Calculated properties

compound  space group  case  method  remark  result  lab value
Y₂ScAlN₄  R3m  -  PET-OMat-S+D3(BJ) (machine-learned potential)  -  lowest optical phonon at the zone centre (negative if imaginary) 117.2 cm⁻¹  -
SnSi3C2Ge2  P3m1  -  rVV10  -  lattice constant a 3.200 Å; lattice constant c 15.06 Å; density 4.627 g/cm³; mean distance to the nearest neighbour 2.165 Å  -
Ni₃Al₅  P4/mmm  -  PBE  doubtful: the k-mesh, or the interpolation on it, may be too coarse  density of states within about 0.2 eV of the Fermi level 0.273 states/eV per atom  -
WRu3O8  Cmmm  -  PBEsol  -  density of states within about 0.4 eV of the Fermi level 0.483 states/eV per atom  -
CuInGeSe₄  I4̄  +1% biaxial strain in the (001) plane  PBE+D3(BJ)  -  volume 25 Å³/atom  -
manganese aluminium boride MAB phase  -  -  PBEsol  -  lattice constant a 2.872 Å; lattice constant b 11.00 Å; lattice constant c 2.797 Å; density 5.957 g/cm³; mean distance to the nearest neighbour 1.992 Å  a = 2.92, b = 11.08, c = 2.89 Å (diffraction, on the paper's own axes)
ScInN2  P4/mmm  +1% uniaxial strain along [110], other dimensions held  GW (G0W0@PBE)  -  calculated band gap 0.8 eV  -
HfMo5CN5  P3m1  -2.25% biaxial strain in the (0001) plane, other dimensions held  PET-MAD-S 1.6 (machine-learned potential)  -  energy relative to the unstrained cell 21.07 meV/atom; mean in-plane stress, positive in tension -15.02 GPa  -
Sn₃SiGe₂  Imm2  +1% biaxial strain in the (001) plane  GFN1-xTB (tight binding)  -  volume 28 Å³/atom  -
GeSSe  P3̄m1  -  PBE+D3(BJ)  -  bulk modulus 39 GPa  -
InAlN₂  Pna2₁  -  PBE  -  calculated band gap 1.5 eV  Al0.5In0.5N (alloy, wurtzite, P63mc): optical gap 2.56 eV (film, sputtered on sapphire, degenerate n-type 10^20-10^21 cm-3, Burstein-Moss shifted)
antiperovskite La3InO  Pm-3m  -  r2SCAN+rVV10  -  Poisson's ratio (Hill average) 0.259; longitudinal speed of sound in a polycrystal 4.278 km/s; transverse speed of sound in a polycrystal 2.440 km/s; elastic Debye temperature 272.6 K  -